Simulation summary

DFT-PBEsol gives Ga4Te5Se (P1) (remark: doubtful) an electron band mass of 0.21 m_0. SevenNet-l3i5 (machine-learned potential) predicts that Si2Ge3C (Imm2) (remark: doubtful: it relaxed to a cell whose proportions differ from the given one's by over 8%) has a polycrystalline longitudinal sound velocity of 5.076 km/s, a transverse acoustic velocity vT in polycrystalline form of 2.600 km/s and a Debye temperature ΘD from the average sound velocity of 329.8 K. PET-OMAD-S (machine-learned potential) predicts that PbMgSe2 (P-3m1) has a bulk modulus K of 54 GPa. HSE06+D3 gives RhClBr2 (C2/m) a mean separation ⟨d⟩ between bromine and its 2 closest neighbors of 2.466 Å. DFT-r2SCAN predicts that In2Zn2RhPdTi2 (P-4m2) has a mean atomic volume of 16 A^3/atom. DFT-PBEsol predicts that Ag2BeSiS4 (I-42m) has a shear modulus (VRH average) of 27.98 GPa, an aggregate Young's modulus Y (VRH) of 74.97 GPa, a stiffness matrix element C11 of 93.14 GPa, a stiffness matrix element C12 of 64.43 GPa, a stiffness matrix element C13 of 66.88 GPa and a stiffness matrix element C33 of 129.2 GPa. When ScN (Fm-3m) is measured, the band gap is 0.9 eV. TM gives zinc-blende scandium(III) nitride a computed energy gap of 2.4 eV. Experiment gives ZrSiO4 (I41/amd) a formation enthalpy of -2024 kJ/mol (298 K, NIST-JANAF thermochemical tables). GAM gives zirconium(IV) silicate (P6_3mc) a formation energy from the elements of -2.8 eV atom⁻¹.